DFT results

PBE predicts that CrAsP3 [C2/c, monoclinic] has a formation energy of -0.18 eV per atom. PBEsol gives ZrTiCo2P2 [P-4m2, tetragonal] a formation energy of -1.06 eV per atom. PET-OMat-S+D3(BJ) (machine-learned potential) gives InTe [R3m, rhombohedral] a lowest optical phonon at the zone centre (negative if imaginary) of 35.56 cm⁻¹. HSE06@PBE gives β-SiC (-0.5% biaxial strain in the (001) plane) a calculated smallest direct gap of 5.766 eV. Measurements on unstrained SiC (cubic, F-43m) find a smallest direct gap of 6.0 eV (300 K). SevenNet-l3i5 (machine-learned potential) predicts that Pd3Bi2Se2 [R-3m, rhombohedral] has an elastic constant C44 of 19.36 GPa, a Poisson's ratio (Hill average) of 0.370, a longitudinal speed of sound in a polycrystal of 3.119 km/s, a transverse speed of sound in a polycrystal of 1.419 km/s and an elastic Debye temperature of 170.6 K. Experimentally, Pd3Bi2Se2 (C2/m) has a Debye temperature of 150 K (polycrystal, calorimetric, relaxation calorimetry). PBE gives LiTiIr2 [Fm-3m, cubic] a density of states within about 0.2 eV of the Fermi level of 0.535 states/eV per atom and a mean Fermi velocity of 5.856 10⁵ m/s. EAM (force field) predicts that Mo2Co [I4/mcm] has a shear modulus (Hill average) of 126.9 GPa, a Young's modulus (Hill average) of 326.1 GPa, an elastic constant C11 of 415.5 GPa, an elastic constant C12 of 192.5 GPa, an elastic constant C13 of 169.6 GPa and an elastic constant C33 of 380.2 GPa. PBEsol predicts that Pb2SSe [P2/m] has a formation energy of -0.55 eV per atom. LDA gives cubic diamond (C) (at 1.5 GPa) a shear modulus (Hill average) of 548.0 GPa, a Young's modulus (Hill average) of 1187 GPa, an elastic constant C11 of 1115 GPa, an elastic constant C12 of 154.9 GPa and an elastic constant C44 of 598.7 GPa. As measured, C (cubic, Fd-3m) at ambient pressure has a C11 of 1079 GPa (single crystal) and a C12 of 125 GPa (single crystal). As measured, C (diamond, Fd-3m) at ambient pressure has a shear modulus of 535 GPa, a Young's modulus of 1200 GPa (natural diamond) and a C44 of 576 GPa (single crystal, 298 K, adiabatic). revTPSS predicts that γ-Ge3N4 (remark: doubtful: it includes the strain energy of another functional's geometry) has an energy relative to the P63/m structure of -9.46 meV/atom. PET-OMat-S (machine-learned potential) predicts that In3Ga2AlN6 [P3m1, trigonal] has a shear modulus (Hill average) of 74.48 GPa, a Young's modulus (Hill average) of 189.9 GPa, an elastic constant C11 of 241.0 GPa, an elastic constant C12 of 90.58 GPa, an elastic constant C13 of 78.00 GPa and an elastic constant C33 of 293.4 GPa. SevenNet-0+D3(BJ) (machine-learned potential) gives Mg2Cd2Zn3Te7 [R3m, rhombohedral] an elastic constant C44 of 9.82 GPa, a Poisson's ratio (Hill average) of 0.376, a longitudinal speed of sound in a polycrystal of 3.379 km/s, a transverse speed of sound in a polycrystal of 1.509 km/s and an elastic Debye temperature of 160.8 K.